Calculated properties

When Mo2CrRuN4 (#156) is calculated with DFT-r2SCAN, the density of states within about 0.4 eV of the Fermi level is 0.628 states/eV per atom.
We ran DFT-PBEsol on In on the W site in WAl5 (#182) (1 in every 8 substituted) and found that its density of states within about 0.4 eV of the Fermi level is 0.290 states/eV per atom.
When Nb substituting for Ti in Ti2MoGe6 (C222) (1 in 8) is calculated with DFT-PBEsol, the density of states within about 0.4 eV of the Fermi level is 0.368 states/eV per atom.
We ran r2SCAN+D3(BJ)-ATM on O on the C site (site 1 of 2) in Hf8C4N (#166) (1 in every 8 substituted) and found that its density of states within about 0.4 eV of the Fermi level is 0.344 states/eV per atom.
We ran DFT (LDA) on NiPdSi2 (#99) and found that its density of states within about 0.4 eV of the Fermi level is 0.299 states/eV per atom.
When neutral Ti on the Mn site in TiMo2Mn (#216) (32 atoms per supercell) is calculated with mBEEF, the density of states within about 0.4 eV of the Fermi level is 0.732 states/eV per atom.
We ran DFT-PBEsol on Fe3Ge (Pm-3m) and found that its density of states within about 0.4 eV of the Fermi level is 0.936 states/eV per atom and its largest spin moment on one atom is 2.147 μB. Experimentally, it has an ordered moment of 2.2 μB (for Fe, magnetization and Mossbauer spectroscopy).
When Ni5SbGe2S8 (#119) (widely separated impurity pair) is calculated with r2SCAN+SOC, the density of states within about 0.4 eV of the Fermi level is 0.676 states/eV per atom.
We ran DFT-r2SCAN on W4Ru3Ni (Fmmm) and found that its density of states within about 0.4 eV of the Fermi level is 0.692 states/eV per atom.
We ran DFT-PBEsol on Au on the Cu site (5-fold site) in Sr2MnCu3As4 (#115) (16.7% Au substitution) (remark: not the ground state) and found that its density of states within about 0.4 eV of the Fermi level is 0.363 states/eV per atom, its spin polarisation near the Fermi level is -22.58 %, its net spin moment of the cell is 8.629 μB and its largest spin moment on one atom is 3.679 μB.
When P on the N site in Zr2InN MAX phase (1 in every 8 substituted) is calculated with DFT-PBEsol, the density of states within about 0.4 eV of the Fermi level is 0.410 states/eV per atom.
When a neutral vacant Ta site in Ba3Ta2TiO9 (#164) (45 atoms per supercell) is calculated with DFT-PBEsol, the density of states within about 0.4 eV of the Fermi level is 0.139 states/eV per atom.
We ran DFT-PBEsol on Ir on the Pd site in merenskyite (palladium ditelluride) (16.7% Ir substitution) and found that its density of states within about 0.4 eV of the Fermi level is 0.441 states/eV per atom.
We ran DFT-PBEsol on a neutral vacant C site (site 5 of 5) in Zr3TiMoC5 (#8) (30 atoms per supercell) and found that its density of states within about 0.4 eV of the Fermi level is 0.248 states/eV per atom.
We ran DFT-PBEsol on LaYTe2O2 (Aea2) and found that its density of states within about 0.4 eV of the Fermi level is 0.226 states/eV per atom and its energy of mixing from LaTeO and YTeO in the Cmce structure is 10.77 meV/atom.
We ran BEEF-vdW on a neutral vacant Zn site (8-fold site) in MgY3Zn4 (#166) (32 atoms per supercell) and found that its density of states within about 0.4 eV of the Fermi level is 0.716 states/eV per atom.